Computed values

* Y2AsO4(N3) (C2, no. 5): r2SCAN+rVV10 (remark: without LO-TO splitting) maximum zone-center phonon frequency (no LO-TO splitting) 2222 1/cm
* eulytine (Bi4Si3O12): r²SCAN (remark: without LO-TO splitting) maximum zone-center phonon frequency (no LO-TO splitting) 984 1/cm
* Na2LiNbO4 (P2/c, no. 13): r²SCAN (remark: without LO-TO splitting) maximum zone-center phonon frequency (no LO-TO splitting) 778 1/cm
* SrO (P-6m2): r²SCAN (remark: without LO-TO splitting) maximum zone-center phonon frequency (no LO-TO splitting) 252 1/cm; vs observed: SrO (Fm-3m): highest zone-centre phonon 227 cm⁻¹ (infrared dielectric response)